Computed values

According to r2SCAN, LiCu2Si in Fm-3m has a volume of 12 Å³/atom. When LiCu2Si (Fm-3m) is measured, the volume is 12.04 Å³/atom (diffraction).

According to r2SCAN, monoclinic Rb2Cu3F8 (rubidium copper fluoride) in No. 12 has a volume of 16 Å³/atom.

According to r2SCAN, Cu2AuSiS4 in I-42m has a volume of 19 Å³/atom.

According to r²SCAN+rVV10, triclinic C32H26O2 in No. 2 has a volume of 9 Å³/atom.

According to r²SCAN+rVV10, monoclinic TiSnCl6 (titanium tin chloride) in No. 12 has a volume of 26 Å³/atom.

At the r²SCAN+rVV10 level, rhombohedral AuIn2Te (gold indium telluride) in No. 166 shows a volume of 26 Å³/atom.

According to r²SCAN+U, rhombohedral BaMn2V2O8 (barium manganese vanadium oxide) in No. 148 has a volume of 13 Å³/atom. When BaMn2V2O8 (I41/acd) is measured, the volume is 13.03 Å³/atom (diffraction).

According to r2SCAN, rhombohedral Y8CP3S4 in No. 166 has a volume of 21 Å³/atom.

At the r2SCAN level, orthorhombic CrCoAs2 (chromium cobalt arsenide) in No. 31 shows a volume of 15 Å³/atom.

According to r2SCAN, CaY3Rh8 in R3m has a volume of 18 Å³/atom.

At the r2SCAN level, orthorhombic intermetallic Mg5CuAu6 in No. 71 shows a volume of 17 Å³/atom.

According to r2SCAN, tetragonal intermetallic Au2Zn2In in No. 139 has a volume of 18 Å³/atom.

According to r²SCAN+rVV10, orthorhombic CsEuZnS3 (cesium europium zinc sulfide) in No. 63 has a volume of 28 Å³/atom.

According to r2SCAN, Ba8Pd4Pt in R-3m has a volume of 41 Å³/atom.

According to r2SCAN, Cu2MgSi4O12 in P-1 has a volume of 11 Å³/atom.

At the r2SCAN level, monoclinic AgAlP2O7 in No. 14 shows a volume of 11 Å³/atom.

At the r2SCAN level, orthorhombic intermetallic Mg2MoGa3 in No. 63 shows a volume of 17 Å³/atom.

According to r²SCAN+U, monoclinic NaBaCoF6 (sodium barium cobalt fluoride) in No. 14 has a volume of 15 Å³/atom.

According to r²SCAN+rVV10, monoclinic Rb4Re6S13 (rubidium rhenium sulfide) in No. 15 has a volume of 24 Å³/atom.

According to r2SCAN, tetragonal CaFeNiSi2 (calcium iron nickel silicide) in No. 119 has a volume of 15 Å³/atom.

According to r2SCAN, tetragonal intermetallic Ti2CuZn in No. 123 has a volume of 15 Å³/atom.

According to r2SCAN, tetragonal Cs2SrP4O12 in No. 82 has a volume of 17 Å³/atom.

At the r2SCAN level, tetragonal La2Cu4AuSi3 (lanthanum copper gold silicide) in No. 115 shows a volume of 18 Å³/atom.

At the r2SCAN level, cubic Fr2KAuF6 (francium potassium gold fluoride) in No. 225 shows a volume of 20 Å³/atom.